First-principles data

| compound | symmetry | case | lab value | method | remark | result |
|---|---|---|---|---|---|---|
| Li2CdSiTe4 | I-4 | - | - | HSE06 | - | calculated lowest direct bandgap 2.522 eV |
| Cu$_3$TaTi$_2$ | P3m1 | - | - | PBE | doubtful: it includes the strain energy of another functional's geometry | formation energy 0.16 eV atom⁻¹ |
| WS$_2$ (tungsten disulphide) | P6$_3$/mmc | +3% (0001) biaxial strain | unstrained WS2 (3R, R3m): electronic permittivity 6.8 (along c, 77 K, derived from reflectance at 0.83 um, liquid-nitrogen temperature) | PBE+D3(BJ) | - | lowest optical phonon frequency at Γ (imaginary shown as negative) 27.04 cm⁻¹; relative permittivity ε$_r$ (electronic contribution, averaged over directions) 12.07 |
| Sn$_8$CuAu | C222 | +1.5% shear, axes [100] and [001] | - | PBEsol | doubtful | DOS within ~0.2 eV of E$_F$ 0.455 states/eV per atom |
| ordered CuS$_{0.75}$Se$_{0.25}$ | P3m1 | - | - | MS2 | doubtful: it includes the strain energy of another functional's geometry | formation energy -0.07 eV atom⁻¹ |
| Cu$_2$ZnP$_2$ | I4/mmm | - | - | PBE+D3(BJ) | - | DOS within ~0.2 eV of E$_F$ 0.311 states/eV per atom |
| ordered PdSe$_{0.5}$Te$_{0.5}$ | P-6m2 | -1% (11-20) biaxial strain | - | PBE | - | unit-cell edge length a 4.046 Å; unit cell dimension c 5.668 Å; ρ 8.562 g/cm3; ⟨d$_{NN}$⟩ 2.715 Å; minimum first-shell distance around Pd 2.707 Å; longest Pd–neighbour distance in the first coordination sphere 2.875 Å |
| PbHg$_2$P$_2$ | P-4m2 | under 6 GPa | - | LAK | - | DOS within ~0.2 eV of E$_F$ 0.380 states/eV per atom |
| NiCrF$_4$ | Cmmm | - | - | LDA+U | not the ground state | volume 11.1 Å^3/atom |
| 1T-hafnium(IV) selenide | - | - | band gap 1.13 eV (1T octahedral layered) | HSE06@PBE | - | calculated bandgap energy 1.04 eV |
| LaFeO2S | P4/mmm | - | - | LAK | - | DOS within ~0.2 eV of E$_F$ 0.259 states/eV per atom; electron spin polarization in an energy window around E$_F$ -21.36 %; highest spin moment of any atom 3.803 Bohr magnetons |
| Li$_8$PbO$_6$ (octalithium plumbate) | R-3 | - | - | r2SCAN | - | calculated lowest direct bandgap 3.140 eV |
| GaBAsSb | Pmm2 | - | - | PET-OMat-S (machine-learned potential) | - | formation energy 0.18 eV atom⁻¹ |
| GeSc$_2$Se$_2$Te$_2$ | Imm2 | - | - | MACE-MPA-0 (machine-learned potential) | - | volume 27.2 Å^3/atom |
| Ta$_2$Se$_5$ | Cmmm | under 0.5 GPa | - | LAK | - | calculated bandgap energy 0.00 eV |
| BaYbPCl | R3m | - | - | PBE | doubtful | hole effective mass (harmonic mean over directions) 0.755 m0 |
| VOBr (vanadium(III) oxide bromide) | - | free-standing 2D crystal, biaxially strained in plane by -0.75% | - | HSE06 | doubtful: this k-mesh is coarse for a metal | ionization potential 6.87 eV |
| Ga$_2$MgSiO$_6$ | P-6m2 | under 3 GPa | - | PET-MAD-S 1.6 (machine-learned potential) | - | volume 9.9 Å^3/atom |
| CrVO$_4$ (chromium orthovanadate) | Cmmm | - | CrVO4 (Cmcm): volume 11.38 Å³/atom (diffraction) | PBEsol | - | volume 9.5 Å^3/atom |
| MoHfO$_5$ | C2 | under 8 GPa | - | PBEsol | - | unit-cell edge length a 12.71 Å; cell length b 4.756 Å; unit cell dimension c 5.453 Å; ρ 7.395 g/cm3; ⟨d$_{NN}$⟩ 1.866 Å; minimum first-shell distance around O 1.755 Å |
| ordered Ga$_{0.5}$Sc$_{0.5}$N | P3m1 | - | - | PBEsol | - | calculated bandgap energy 0.89 eV |
| AgFe$_3$ | Pm-3m | - | - | EAM (force field) | - | lowest optical phonon frequency at Γ (imaginary shown as negative) 124.8 cm⁻¹ |
| SnTiPb$_2$O$_6$ | I4mm | +1% (001) biaxial strain | - | PBE | - | volume 14.9 Å^3/atom |
| Sr2HfTaO6 | C2/m | - | - | MACE-MPA-0 (machine-learned potential) | - | formation energy -3.27 eV atom⁻¹ |
| ordered Sr$_{0.5}$Ca$_{0.5}$TiO$_3$ | P4/mmm | - | - | r2SCAN | - | volume 11.7 Å^3/atom |
| Ti3W9Al4 | C2 | - | - | revTPSS | - | DOS within ~0.4 eV of E$_F$ 0.717 states/eV per atom |
| ordered Ta$_{0.5}$Nb$_{0.5}$N | P-6m2 | +3.6% (10-10) biaxial strain | - | PBEsol+SOC | - | DOS within ~0.2 eV of E$_F$ 0.183 states/eV per atom; mean Fermi speed 4.082 10⁵ m/s |
| anatase-type ZrO2 | I41/amd | +0.5% uniaxial strain along [001] | unstrained ZrO2 (P21/c): volume 11.74 Å³/atom (diffraction) | PET-MAD-S 1.6 (machine-learned potential) | - | volume 14.4 Å^3/atom |
| GeTi$_2$O$_6$ | C222 | - | - | PBE | - | formation energy -2.51 eV atom⁻¹ |
| ordered PbZr$_{0.5}$Ti$_{0.5}$O$_3$ | Pmm2 | - | - | PBE | doubtful | hole effective mass (harmonic mean over directions) 0.511 m0 |
| ordered W$_{0.5}$Mo$_{0.5}$N | P-6m2 | P-6m2 configuration, 62% heteroatomic pairs | - | PBE | - | volume 10.2 Å^3/atom |
| Ge (germanium) | - | - | bulk modulus 77 GPa (diamond structure, single crystal) | LDA | - | bulk elastic modulus 73 GPa |